DFT results

formula & symmetry & system & functional & remark & result & experiment \\
\hline
In2Ag2MgSr & P-3m1 & - & HISS+SOC & without LO-TO splitting & maximum zone-center phonon frequency (no LO-TO splitting) 183 cm^-1 & - \\
InHgZnY3 & I4/mmm & - & vdW-DF3-opt2 & - & density of states within about 0.4 eV of the Fermi energy 0.818 states/eV per atom & - \\
RhAsSe & P213 & - & r²SCAN+D3(BJ) & - & static k value 22.2 & - \\
ScAs3Te6 & R3m & - & DFT (LDA) & without LO-TO splitting & maximum zone-center phonon frequency (no LO-TO splitting) 256 cm^-1 & - \\
Sc4CNO2 & I4/mmm & - & DFT (r2SCAN) & - & atomic volume 11.5 Å^3/atom & - \\
BiInRb2IBr5 & P1 & - & PET-OMat-S (machine-learned potential) & - & lowest zone-center optical phonon frequency (negative if imaginary) 27.04 cm^-1 & - \\
LiSc2TaO6 & R3 & +0.75% biaxial strain in the (0001) plane & optPBE-vdW & - & atomic volume 12.0 Å^3/atom & - \\
coesite (silica) & C2/c & +2.4% biaxial strain in the (100) plane, other dimensions held & DFT (PBEsol) & - & lowest zone-center optical phonon frequency (negative if imaginary) 76.51 cm^-1; orientationally averaged electronic relative permittivity ε_r,∞ 2.641; n_avg (long-wavelength limit, mean over directions) 1.625 & unstrained SiO2 (amorphous): electronic permittivity 2.098 (extrapolated from visible refractive index, refractive index dispersion); unstrained SiO2 (moganite, C2/c): refractive index 1.52 (at 589 nm, mean index) \\
Ga2Rh2Ge & P-3m1 & - & hybrid DFT (HSE06) & without LO-TO splitting & maximum zone-center phonon frequency (no LO-TO splitting) 235 cm^-1 & - \\
LiNa2O3 & Cm & - & DFT (r2SCAN) & without LO-TO splitting & maximum zone-center phonon frequency (no LO-TO splitting) 882 cm^-1 & - \\
EuFCl & P4/nmm & - & hybrid DFT (HSE06) & - & lowest zone-center optical phonon frequency (negative if imaginary) 78.32 cm^-1 & - \\
calcium thioaluminate (CaAl2S4) & R-3m & +4.5% shear strain between [1-100] and [0001] & HSE06+D3 & without LO-TO splitting & maximum zone-center phonon frequency (no LO-TO splitting) 602 cm^-1 & - \\
Al2In4P3Sb3 & P3m1 & +0.8% uniaxial strain along [11-20] & MACE-MPA-0 (machine-learned potential) & - & energy relative to the unstrained structure 0.357 meV per atom; uniaxial stress (tension positive) 0.492 GPa & - \\
strontium hexafluorogermanate (SrGeF6) & Fm-3m & - & SCAN+rVV10 & - & calculated band gap E_g 7.11 eV & - \\
MgAgAs-type SnAuSc & - & at 3 GPa & PET-OMAD-S (machine-learned potential) & - & average lattice thermal conductivity at room temperature 11.17 W/(m·K); Tr(κ_L)/3 at room temperature with zero isotopic mass variance 11.27 W/(m·K) & SnAuSc (F-43m) at ambient pressure: thermal conductivity 11 W/(m K) (polycrystal, 295 K, less the electrons' part, flash diffusivity with Dulong-Petit heat capacity) \\
rocksalt niobium carbide & Fm-3m & - & SOGGA & - & atomic volume 10.9 Å^3/atom & volume 11.16 Å³/atom (diffraction) \\
ZnRh2Hf & Immm & - & PBEsol+DMFT & - & maximum long-time d-shell magnetic moment in the paramagnetic phase 0.021 μ_B; maximum instantaneous local moment of a d shell 1.156 μ_B; quasiparticle mass renormalization 1.041 & - \\
Cl3F & Cmc21 & at 6 GPa & DFT (LDA) & - & atomic volume 16.6 Å^3/atom & - \\
PtSrO3 & Imma & +2% biaxial strain in the (100) plane, other dimensions held & mBJ & - & calculated band gap E_g 0.73 eV & - \\
WTa2 & C2/m & - & DFT (PBEsol) & - & atomic volume 16.9 Å^3/atom & - \\
ordered Ni2Ge0.5Si0.5 & P4mm & - & DFT (PBEsol) & - & formation energy from the elements -0.43 eV per atom & - \\
In3SeS & P2/m & - & hybrid DFT (HSE06) & without LO-TO splitting & maximum zone-center phonon frequency (no LO-TO splitting) 226 cm^-1 & - \\
SnMnSr2O6 & I4/m & +1.2% biaxial strain in the (001) plane & hybrid DFT (HSE06) & - & atomic volume 12.2 Å^3/atom & - \\
WAs2 & C2/m & +1% uniaxial strain along [010] & hybrid DFT (HSE06) & without LO-TO splitting & maximum zone-center phonon frequency (no LO-TO splitting) 317 cm^-1 & - \\